FeCo2Ni4Au (Pmm2), +1% biaxial strain in the (100) plane by DFT (PBEsol) -> net magnetization 1.0 μB per atom
magnetite (iron(II,III) oxide), (001) biaxial strain, ε = +0.8% by DFT (PBEsol) -> net magnetization 0.6 μB per atom; vs measured: unstrained Fe3O4 (inverse spinel, Fd-3m): saturation moment per atom 0.586 μB (low temperature)
MnTe (P63/mmc) by TPSS -> net magnetization 0.0 μB per atom
hafnium titanium vanadium selenide HfTi2VSe8 (P2) by DFT (PBE) -> net magnetization 0.1 μB per atom
ReO3-type iron(III) fluoride (Pm-3m) by DFT-LDA -> net magnetization 1.2 μB per atom
Fe-Co-Pd-Ni compound FeCoPdNi (Pmmm) by TPSS -> net magnetization 1.4 μB per atom; vs measured: Fe0.25Co0.25Ni0.25Pd0.25 (alloy, Fm-3m): saturation moment per atom 1.478 μB (magnetization isotherm at 50 K)
B4CCo10Te (I422), -3% (001) biaxial strain, out-of-plane dimension fixed by DFT (PBE) -> net magnetization 0.1 μB per atom
bismuth ferrite (P4mm), at 1 GPa by DFT-LDA -> net magnetization 0.0 μB per atom; vs measured: BiFeO3 (perovskite): saturation moment per atom 0.01 μB (in a saturating field, 5 K, weak ferromagnetism of canted antiferromagnet, epitaxial film, SQUID magnetometry)